DFT results

compound & space group & case & experimental value & theory & remark & result \\
\hline
delta-Pd2Al3 & P-3m1 & - & - & LDA & without LO-TO splitting & ω$_{max}$(Γ) 347 cm⁻¹ \\
PtPd$_{2}$Au & #123 & - & - & PBEsol & - & density of states within about 0.2 eV of the Fermi energy 1.246 states/eV per atom; ⟨v$_{F}$⟩ 3.307 10⁵ m/s; isotropic shear modulus μ (Hill approximation) 54.37 GPa; Hill Young's modulus E$_{H}$ 150.5 GPa; elastic modulus C$_{11}$ 264.9 GPa; elastic modulus C$_{12}$ 179.7 GPa \\
silver thioaluminate & #5 & - & AgAlS2 (P3m1): volume 18.14 Å³/atom (diffraction) & LDA & doubtful: it relaxed to a cell whose proportions differ from the given one's by over 8% & volume 20.2 Å3/atom \\
Sr$_{3}$PbS$_{4}$ & #123 & - & - & PBEsol & - & ΔE$_{f}$ -1.80 eV atom⁻¹ \\
ScBiS2 & C2/c & -0.8% uniaxial strain along [010] & - & PBEsol & - & density of states within about 0.2 eV of the Fermi energy 0.134 states/eV per atom; total energy per atom referenced to zero strain 0.335 meV/atom; uniaxial stress σ (positive in tension) -0.530 GPa \\
InGa$_{3}$BP$_{5}$ & #160 & - & - & MACE-MPA-0 (machine-learned potential) & - & ΔE$_{f}$ -0.17 eV atom⁻¹ \\
CuIn$_{3}$N$_{2}$S$_{2}$ & #115 & - & - & HSE06 & - & calculated E$_{g}$^dir 0.209 eV \\
VTiSiC3 & P3m1 & at 1.5 GPa & - & HSE06 & without LO-TO splitting & ω$_{max}$(Γ) 816 cm⁻¹ \\
LaZnGa$_{2}$ & #123 & - & - & PBEsol & - & ΔE$_{f}$ -0.36 eV atom⁻¹ \\
CaMgAgAuZn & #20 & - & - & PBEsol & - & wavenumber of the lowest-lying optical phonon at the Brillouin zone centre (negative if imaginary) 29.77 cm⁻¹ \\
SrCdBiF & #129 & - & - & HSE06 & - & wavenumber of the lowest-lying optical phonon at the Brillouin zone centre (negative if imaginary) 47.85 cm⁻¹ \\
InAlBSb$_{3}$ & #156 & - & - & LDA & - & ΔE$_{f}$ 0.24 eV atom⁻¹ \\
AgAlCl$_{3}$Br & #1 & - & - & PBEsol & - & static ε$_{r}$ 4.9 \\
CdHgC$_{4}$N$_{4}$S$_{4}$ & #82 & - & - & PBEsol & - & static ε$_{r}$ 5.8 \\
Ca2FeAgO6 & R-3 & - & - & PBEsol & - & volume 11.2 Å3/atom \\
MgZn$_{2}$O$_{3}$ & #156 & at 20 GPa & MgZn2O3 (alloy, P63mc): band gap 3.99 eV (film, optical transmission) & PBE0 & - & calculated E$_{g}$^dir 3.978 eV \\